In3Ga5P2As6 in R3m, +1.6% biaxial strain in the (0001) plane; CAM-B3LYP; volume 24.8 Å³ per atom
TaRu2Sb in P4/mmm; WC; density of states within about 0.2 eV of the Fermi level 0.867 states/eV per atom; mean Fermi velocity 3.736 10⁵ m/s
dhcp Pd in P63/mmc; rMS-RPBEl; volume 14.8 Å³ per atom; vs expt.: Pd (Fm-3m): volume 14.71 Å³/atom (diffraction)
MgHgZn$_{3}$Se$_{5}$ in R3m; DFT-r2SCAN (remark: doubtful); lattice thermal conductivity along the c axis at 300 K 0.682 W/(m K)